At the vdW-DF-cx level, fluorite-type PtGa2 [Fm-3m] (+1.6% biaxial strain in the (001) plane) shows a density of states within about 0.2 eV of the Fermi level of 0.421 states/eV per atom, a mean Fermi velocity of 9.792 10⁵ m/s, an energy relative to the unstrained cell of 2.226 meV/atom and a mean in-plane stress, positive in tension of 1.525 GPa. According to LAK, CoGe [F-43m] has a density of states within about 0.2 eV of the Fermi level of 0.545 states/eV per atom and a mean Fermi velocity of 5.431 10⁵ m/s. At the DFT-PBEsol level, C15 V₂Zr shows a density of states within about 0.2 eV of the Fermi level of 1.854 states/eV per atom, a shear modulus (Hill average) of 13.50 GPa, a Young's modulus (Hill average) of 39.33 GPa, an elastic constant C11 of 175.4 GPa, an elastic constant C12 of 139.1 GPa and an elastic constant C44 of 11.04 GPa. In the lab, it shows a Young's modulus of 54.5 GPa (resonant ultrasound spectroscopy). According to SCAN, the zirconium titanium niobium nitride Zr₂Ti₂NbN₅ [C2/m] has a density of states within about 0.2 eV of the Fermi level of 0.379 states/eV per atom. According to DFT (r2SCAN), intermetallic RuCu₄ [R3̄m] has a density of states within about 0.2 eV of the Fermi level of 0.624 states/eV per atom. At the SCAN level, intermetallic PdPt₃ [P4/mmm] shows a density of states within about 0.2 eV of the Fermi level of 1.601 states/eV per atom and a mean Fermi velocity of 3.537 10⁵ m/s. At the optB86b-vdW level, ordered PbTe₀.₅S₀.₅ [Fmmm] (at 4 GPa) shows a density of states within about 0.2 eV of the Fermi level of 0.312 states/eV per atom. According to PBE+SOC, rock-salt ZrN [Fm-3m] has a density of states within about 0.2 eV of the Fermi level of 0.339 states/eV per atom and a mean Fermi velocity of 9.983 10⁵ m/s. According to DFT (LDA), Ni2GeSi [Pmn21] (+2% biaxial strain in the (001) plane, other dimensions held) has a density of states within about 0.2 eV of the Fermi level of 0.291 states/eV per atom. At the DFT-PBEsol level, the titanium nickel silicide TiNiSi₄ [R3̄m] shows a density of states within about 0.2 eV of the Fermi level of 0.343 states/eV per atom. At the BLYP level, CdMn2SnO6 [R3] (on the lattice of CoMn2SnO6) shows a density of states within about 0.2 eV of the Fermi level of 0.378 states/eV per atom, a spin polarisation near the Fermi level of 88.41 % and a largest spin moment on one atom of 3.611 μB. According to DFT (LDA), ordered InSb₀.₈As₀.₂ [R3m] (remark: doubtful) has a density of states within about 0.2 eV of the Fermi level of 0.033 states/eV per atom.